DFT results

Task: estimate the r2SCAN0 result for rock-salt CsF (space group Fm3̄m) (geometry: r2SCAN).
Answer: calculated smallest direct gap 8.57 eV

Q: What does r2SCAN+D4 give for Ba₆BiB₃S₁₂ (space group P2₁/c)?
A: The calculated smallest direct gap is 2.91 eV.

Q: What does B3LYP give for Pb4V2O4(Se2O5)(SeO3)4 (space group Fdd2)?
A: The calculated smallest direct gap is 4.09 eV.

Q: What does PBE0 give for rutile GeO2 (space group P42/mnm)?
A: The calculated smallest direct gap is 4.55 eV.
Experiment gives it a band gap of 4.68 eV (rutile).

Q: What does B3LYP give for CrF2 (space group P21/c)?
A: The calculated smallest direct gap is 4.13 eV.

Task: estimate the revPBE+D3 result for 2-MnP₄.
Answer: calculated smallest direct gap 0.70 eV
Measurements on MnP4 (monoclinic 8-layer (8L), C2/c) find a band gap of 0.28 eV (single crystal, thermal gap, twice the resistivity activation energy, resistivity vs temperature).

Task: estimate the LC-ωPBE result for delafossite AgInO₂ (space group R3̄m) (geometry: r2SCAN).
Answer: calculated smallest direct gap 7.97 eV
As measured, it has a smallest direct gap of 3.0 eV (3-layer polytype, powder, diffuse reflectance).

Q: What does DD-RSH-CAM with spin-orbit coupling give for foordite (SnNb₂O₆) (geometry: r2SCAN)?
A: The calculated smallest direct gap is 2.98 eV.

Task: estimate the r2SCAN0 result for zinc-blende BeSe.
Answer: calculated smallest direct gap 6.56 eV
As measured, it has a smallest direct gap of 5.5 eV (zincblende, direct gap at zone centre).

Task: estimate the HSEsol result for CuSO4·5H2O (space group P-1).
Answer: calculated smallest direct gap 4.53 eV

Task: estimate the MS2 result for monoclinic CaSi₂O₅.
Answer: calculated smallest direct gap 5.75 eV

Task: estimate the HISS result for NaGe3P3 (space group Pmc21) (on the r2SCAN structure).
Answer: calculated smallest direct gap 2.32 eV